HSE03 run on Cd2Sn2AsP3 [Fmm2] (remark: doubtful: it includes the strain energy of another functional's geometry) finished: energy relative to the C2 order = 27.73 meV/atom
DFT (r2SCAN) run on orthorhombic ZrSi2CGe2 [Imm2, no. 44] (remark: doubtful) finished: density of states within about 0.2 eV of the Fermi level = 0.275 states/eV per atom
DFT (PBEsol) run on rutile SnO2 [P42/mnm], -1.5% uniaxial strain along [001] finished: lowest optical phonon at the zone centre (negative if imaginary) = 99.75 cm⁻¹
MACE-MPA-0+D3(BJ) (machine-learned potential) run on t-Se, -2.25% uniaxial strain along [11-20] (remark: doubtful: it relaxed to a cell whose proportions differ from the given one's by over 8%) finished: volume = 28.5 Å³/atom; vs observed: unstrained Se (P3221): volume 27.10 Å³/atom (diffraction)
SevenNet-0 (machine-learned potential) run on Ti3VC4 [Pm-3m] finished: lowest optical phonon at the zone centre (negative if imaginary) = 173.8 cm⁻¹
DFT (PBEsol) run on tetragonal ordered Hg0.5Zn0.5Te [P-4m2, no. 115] finished: energy of formation = -0.28 eV/atom
DFT (PBEsol) run on Sc2GeSiO7 [Cm] finished: lattice constant a = 6.477 Å, lattice constant b = 8.612 Å, lattice constant c = 4.823 Å, density = 3.824 g/cm³, mean distance to the nearest neighbour = 1.753 Å, β of the conventional cell = 102.4 °
revTPSS run on rhombohedral Ba2PCl [R-3m, no. 166] finished: theoretical smallest direct gap = 1.113 eV
DFT (PBEsol) run on monoclinic Ag3Cu3Sn2 [Pm, no. 6], -2% biaxial strain in the (001) plane finished: density of states within about 0.2 eV of the Fermi level = 0.251 states/eV per atom, energy relative to the unstrained cell = 5.000 meV/atom, mean in-plane stress, positive in tension = -2.383 GPa
DFT (r2SCAN) run on ZrN [P63/mmc] (remark: doubtful) finished: mean Fermi velocity = 4.662 10⁵ m/s
DFT (PBE) run on monoclinic Hf2ZrTiN4 [P2/m, no. 10], -1% biaxial strain in the (001) plane finished: density of states within about 0.2 eV of the Fermi level = 0.389 states/eV per atom, energy relative to the unstrained cell = 3.435 meV/atom, mean in-plane stress, positive in tension = -4.782 GPa
CHGNet 0.3.0 (machine-learned potential) run on body-centered cubic Ag finished: elastic constant C11 = 63.67 GPa, elastic constant C12 = 88.06 GPa, elastic constant C44 = 29.58 GPa
WC run on orthorhombic WCoSi [Pnma, no. 62] (remark: doubtful: the average over energy may be far from the value at the Fermi level itself, and can even change the other way) finished: density of states within about 0.4 eV of the Fermi level = 0.690 states/eV per atom
PW91 run on tetragonal InH2F [P4/mmm, no. 123] finished: elastic constant C33 = 222.3 GPa, elastic constant C44 = 9.98 GPa, Poisson's ratio (Hill average) = 0.290, longitudinal speed of sound in a polycrystal = 4.984 km/s, transverse speed of sound in a polycrystal = 2.709 km/s, elastic Debye temperature = 358.5 K
DFT (r2SCAN) run on tetragonal InLiO [P4222, no. 93] finished: density = 4.601 g/cm³, mean distance to the nearest neighbour = 1.954 Å, lattice constant a = 6.361 Å, lattice constant c = 4.915 Å, mean distance from the Li site to its 2 nearest neighbours = 1.804 Å
r²SCAN+rVV10 run on cubic Sr2HfSnO6 [Fm-3m, no. 225] finished: energy of formation = -3.12 eV/atom
DFT (PBE) run on orthorhombic Sr2Bi2O4BrCl [Amm2, no. 38] finished: hole mass (harmonic mean over directions) = 2.857 m_e
DFT (LDA) run on monoclinic Ta2WMo3C6 [Cm, no. 8], +4.5% uniaxial strain along [001] finished: density of states within about 0.4 eV of the Fermi level = 0.454 states/eV per atom
DFT (PBE) run on rhombohedral ZnFe2HfO6 [R3, no. 146] finished: lattice constant a = 5.208 Å, lattice constant c = 14.06 Å, density = 6.809 g/cm³, mean distance to the nearest neighbour = 1.971 Å, shortest distance from O to its first shell of neighbours = 1.949 Å, longest distance from O to its first shell of neighbours = 2.258 Å
DFT (PBE) run on tetragonal TiNb3Co8 [P-4m2, no. 115] finished: volume = 12.5 Å³/atom
DFT (PBEsol) run on trigonal ordered Si0.5Ge0.5 [P3m1, no. 156] (remark: without LO-TO splitting) finished: top optical phonon = 476 cm-1; vs observed: Si0.5Ge0.5 (diamond-type random alloy, Fd-3m): highest zone-centre phonon 490 cm⁻¹ (film, 300 K, Raman scattering)
WC run on monoclinic YNbO4 [P2/c, no. 13] (remark: doubtful: it includes the strain energy of another functional's geometry) finished: energy of formation = -3.44 eV/atom
PET-MAD-S 1.6 (machine-learned potential) run on InAlAsSb [Pm], +0.75% uniaxial strain along [100] finished: volume = 28.8 Å³/atom
DFT (LDA) run on zinc-blende ZnS, +2% uniaxial strain along [111] finished: energy relative to the unstrained cell = 2.582 meV/atom